Calculated properties

| Formula | Space group | Theory | Remark | Result | experiment |
|---|---|---|---|---|---|
| orthorhombic CuYTe<sub>2</sub> | Pnma, orthorhombic | HSE06 | - | computed minimum direct energy gap 1.17 eV; computed E<sub>gap</sub> with SO coupling 0.90 eV; computed spin-orbit-corrected direct band-gap energy 0.90 eV | CuYTe2 (low-temperature trigonal, P-3m1): band gap 0.6 eV (ceramic) |
| Na2CrNpO6 | P21/c | r2SCAN | - | magnitude of the Cr spin magnetic moment with spin-orbit coupling 1.63 μB; magnitude of the Np spin magnetic moment with spin-orbit coupling 1.00 μB; total spin moment (SOC included) 2.94 μB per formula unit | - |
| tetragonal Th<sub>5</sub>PSe<sub>4</sub> | I4/mmm, tetragonal | r2SCAN+rVV10 | - | D(E<sub>F</sub>) 0.64 per eV per atom | - |
| Li3Cu4CrO8 | C2/m | r2SCAN+U | - | net magnetic moment μ 0.00 μB/atom | - |
| monoclinic Sn<sub>2</sub>BaTl<sub>2</sub>S<sub>4</sub> | C2/m, monoclinic | r2SCAN+rVV10 | - | VB1–VB2 splitting 1.26 eV | - |
| Ba3Pt4As4 | Immm | r2SCAN | - | hyperbolic spectral bandwidth Δ(ħω) 0.00 eV; average interband ε₂ between 800 and 2500 nm 23 | - |
| tetragonal Al<sub>3</sub>Au<sub>4</sub>CuY<sub>2</sub> | P-4m2, tetragonal | r2SCAN | - | reflectance at 450 nm 35 %; reflectance at 550 nm 56 %; reflectance at 633 nm 71 %; reflectance at 650 nm 72 % | - |
| KNO<sub>3</sub> phase IV | Pnma, orthorhombic | r2SCAN | - | incompressibility 22 GPa | - |
| tetragonal Al<sub>2</sub>Cu<sub>4</sub>MnTi | P4/mmm, tetragonal | r2SCAN | - | average interband ε₂ between 800 and 2500 nm 25 | - |
| KCeO2 | R-3m | r2SCAN+U | - | rate of change of the band gap with pressure -47.0 meV/GPa; computed derivative of the band gap with respect to ln V 3.30 eV; computed a<sub>V</sub> (lowest direct gap) 3.30 eV; log-log slope of magnetic moment versus volume 0.09; bulk modulus under hydrostatic loading 70.3 GPa | - |
| monoclinic KSi<sub>2</sub>P<sub>3</sub> | C2/c, monoclinic | r2SCAN shifted to the HSE06 gap | - | n(589 nm, E ⊥ ab) 3.01; refractive index along the b axis at 589 nm 3.04; refractive index along the a axis at 589 nm 3.04 | - |
| monoclinic Zn<sub>3</sub>NiSr<sub>3</sub> | C2/m, monoclinic | r2SCAN | - | Bader partial charge averaged over Sr sites 1.24 e; Bader partial charge averaged over Ni sites -0.94 e; Bader partial charge averaged over Zn sites -0.93 e | - |
| monoclinic RuGdSr<sub>2</sub>O<sub>6</sub> | C2/m, monoclinic | r2SCAN | - | formation energy per atom -2.68 eV per atom | - |
| KBi3O4Cl2 | Cmcm | r2SCAN | - | formation energy per atom -1.54 eV per atom | - |
| triclinic C<sub>12</sub>H<sub>10</sub>Cl<sub>2</sub>HgN<sub>2</sub> | P-1, triclinic | r2SCAN+rVV10 shifted to the HSE06 gap | - | computed E<sub>onset</sub> − E<sub>g</sub> 0.04 eV; threshold energy for direct absorption of 10 per micrometer 3.14 eV; direct absorption coefficient at 589 nm 0.00 per μm; ideal PCE at 0.5 μm absorber thickness (direct transitions only) 5.1 % | - |
| Co1 In5 Sm1 | P4/mmm, #123 | r2SCAN | - | reflectance at 450 nm 63 %; reflectance at 550 nm 64 %; reflectance at 633 nm 59 %; reflectance at 650 nm 58 % | - |
| CoMn4O8 | R-3m | r2SCAN+U | - | modulus of rigidity (G) 59.1 GPa; Young's modulus 150 GPa; lateral contraction ratio ν 0.27; density ρ 4.47 g cm⁻³; bulk modulus under hydrostatic loading 101 GPa; universal anisotropy factor A<sub>U</sub> 1.9 | - |
| orthorhombic Nb<sub>2</sub>ScC<sub>3</sub> | Pnma, orthorhombic | r2SCAN | - | Bader partial charge averaged over Sc sites 1.70 e; Bader partial charge averaged over Nb sites 1.90 e; Bader partial charge averaged over C sites -1.83 e | - |
| monoclinic MoPaCr<sub>2</sub>O<sub>8</sub> | C2, monoclinic | r2SCAN+U | - | effective mass of electrons 1.70 mₑ | - |
| monoclinic Mo<sub>6</sub>MnTe<sub>6</sub> | C2/m, monoclinic | r2SCAN+rVV10 | - | Mo–Mo nearest-neighbor distance 2.63 Å; nearest-neighbour bond length d(Mn–Te) 2.79 Å; nearest-neighbour bond length d(Mo–Te) 2.79 Å | - |
| orthorhombic Bi<sub>3</sub>Rh<sub>2</sub>La | Pmc2<sub>1</sub>, orthorhombic | r2SCAN | - | CIE L* 77; CIELAB red-green coordinate a* -3; CIELAB b* (+ yellow, − blue) 3; C* 4 | - |
| cubic Al<sub>2</sub>ZnTe<sub>4</sub> | Fd-3m, cubic | r2SCAN shifted to the HSE06 gap with spin–orbit coupling | - | direct absorption coefficient at 589 nm 3.5 per μm; ideal PCE at 0.5 μm absorber thickness (direct transitions only) 19.1 % | - |
| hexagonal In<sub>2</sub>ZnS<sub>4</sub> | P6<sub>3</sub>mc, hexagonal | r2SCAN+rVV10 | - | modulus of rigidity (G) 20.8 GPa; Young's modulus 55.1 GPa; lateral contraction ratio ν 0.32; density ρ 4.42 g cm⁻³; bulk modulus under hydrostatic loading 49.2 GPa; universal anisotropy factor A<sub>U</sub> 1.2 | In2ZnS4 (layered hexagonal): density 4.38 g/cm³ |
| monoclinic Pu<sub>2</sub>AgKCl<sub>8</sub> | P2/m, monoclinic | r2SCAN+U | - | nearest-neighbour bond length d(Pu–Cl) 2.68 Å; nearest-neighbour bond length d(Ag–Cl) 2.70 Å; nearest-neighbour bond length d(K–Cl) 3.03 Å | - |
| tetragonal GaMn<sub>2</sub>CrC | P4/mmm, tetragonal | r2SCAN | metallic, and in good metals electrons carry most of the heat | K/G 1.52; longitudinal elastic wave velocity (v<sub>l</sub>) 6.43 km s⁻¹; S-wave velocity V<sub>S</sub> 3.81 km s⁻¹; mean sound speed 4.22 km s⁻¹; Debye temperature T<sub>D</sub> 546 K; minimal lattice thermal conductivity (k<sub>min</sub>) 1.5 W m-1 K-1 | - |
| orthorhombic AgPd<sub>2</sub>Mg<sub>3</sub>Y<sub>2</sub>Gd | Amm2, orthorhombic | r2SCAN | - | electric field gradient V<sub>zz</sub> at Gd 4.70 ×10²¹ V/m²; Gd quadrupolar asymmetry parameter η<sub>Q</sub> 0.49; Gd quadrupolar coupling constant C<sub>Q</sub> (absolute value) 144 MHz; Gd NQR frequency ν<sub>NQR</sub> (highest line) 75.0 MHz; electric field gradient V<sub>zz</sub> at Y 3.31 ×10²¹ V/m²; Y quadrupolar asymmetry parameter η<sub>Q</sub> 0.52 | - |
| tetragonal Pd<sub>4</sub>MgSc<sub>5</sub> | P4/mmm, tetragonal | r2SCAN | - | Bader partial charge averaged over Sc sites 1.49 e; Bader partial charge averaged over Mg sites -0.20 e; Bader partial charge averaged over Pd sites -1.81 e | - |
| FrUZrTe5 | Pmma | r2SCAN+rVV10 | - | U 6d contribution to N(E<sub>F</sub>) in states per eV per U atom 0.11; U 5f contribution to N(E<sub>F</sub>) in states per eV per U atom 1.06; Zr 4d contribution to N(E<sub>F</sub>) in states per eV per Zr atom 0.23; Te 5s contribution to N(E<sub>F</sub>) in states per eV per Te atom 0.007; Te 5p contribution to N(E<sub>F</sub>) in states per eV per Te atom 0.21 | - |
| orthorhombic PuGeON | Pmmn, orthorhombic | r2SCAN | - | local magnetic moment on Pu 4.16 μB; local magnetic moment on O -0.08 μB; local magnetic moment on N -0.04 μB | - |
| rhombohedral Sn<sub>2</sub>BaAs<sub>2</sub> | R-3m, rhombohedral | r2SCAN+rVV10 | - | mean Ba Bader volume 27.7 Å³; mean Sn Bader volume 26.6 Å³; mean As Bader volume 32.6 Å³ | - |
| tetragonal Mg<sub>3</sub>SrGeN<sub>4</sub> | I4<sub>1</sub>/a, tetragonal | r2SCAN | - | electric field gradient V<sub>zz</sub> at Sr 7.25 ×10²¹ V/m²; Sr quadrupolar asymmetry parameter η<sub>Q</sub> 0.61; Sr quadrupolar coupling constant C<sub>Q</sub> (absolute value) 53.4 MHz; Sr NQR frequency ν<sub>NQR</sub> (highest line) 8.63 MHz; electric field gradient V<sub>zz</sub> at Ge 4.35 ×10²¹ V/m²; Ge quadrupolar asymmetry parameter η<sub>Q</sub> 0.37 | - |
| cubic Pt<sub>17</sub>Co<sub>12</sub> | I-43m, cubic | r2SCAN | - | magnitude of the Co spin magnetic moment with spin-orbit coupling 2.20 μB; magnitude of the Pt spin magnetic moment with spin-orbit coupling 0.35 μB; total spin moment (SOC included) 31.11 μB per formula unit | - |